{"formula": "TaNiB", "sg": "P6̄2m, No. 189", "xc": "r2SCAN", "average volume per atom [A^3/atom]": 10.9}
{"formula": "Cs₂NaGaAs₂", "sg": "Ibam, No. 72", "xc": "PBE", "average volume per atom [A^3/atom]": 33.0}
{"formula": "palladium diantimonide (PdSb₂)", "sg": "Pa3̄, No. 205", "measured": "volume 22.51 Å³/atom (diffraction)", "xc": "PBE", "average volume per atom [A^3/atom]": 23.6}
{"formula": "GdPd", "sg": "Cmcm, No. 63", "measured": "volume 22.41 Å³/atom (diffraction)", "xc": "r2SCAN", "average volume per atom [A^3/atom]": 22.9}
{"formula": "Be2(BH4)F3", "sg": "P-1", "xc": "r²SCAN+rVV10", "average volume per atom [A^3/atom]": 9.6}
{"formula": "TiGeO₃", "sg": "R3̄, No. 148", "xc": "r2SCAN", "average volume per atom [A^3/atom]": 14.5}
{"formula": "LaRe4Sb12", "sg": "Im-3", "xc": "r2SCAN", "average volume per atom [A^3/atom]": 25.1}
{"formula": "Ca₇Fe₂O₉", "sg": "P3̄m1, No. 164", "xc": "r²SCAN+U", "average volume per atom [A^3/atom]": 12.8}
{"formula": "HfPdAl", "sg": "P6̄2c, No. 190", "xc": "r2SCAN", "average volume per atom [A^3/atom]": 17.3}
{"formula": "KNdGeS₄", "sg": "P2₁, No. 4", "xc": "HSEsol", "average volume per atom [A^3/atom]": 25.9}
{"formula": "LiTl2LuF6", "sg": "P63mc", "xc": "HSE06", "average volume per atom [A^3/atom]": 16.9}
{"formula": "SmPt2Si2", "sg": "I4/mmm", "xc": "PBE", "average volume per atom [A^3/atom]": 17.7}
{"formula": "KMoO₃", "sg": "Pm3̄m, No. 221", "xc": "r²SCANh", "average volume per atom [A^3/atom]": 11.9}
{"formula": "Ra₂SrMoO₆", "sg": "C2/m, No. 12", "xc": "PBEsol", "average volume per atom [A^3/atom]": 15.9}
{"formula": "MnCoIrSb", "sg": "F-43m", "xc": "r2SCAN", "average volume per atom [A^3/atom]": 14.9}
{"formula": "La2MgNiO6", "sg": "C2/m", "xc": "r²SCAN+U", "average volume per atom [A^3/atom]": 11.4}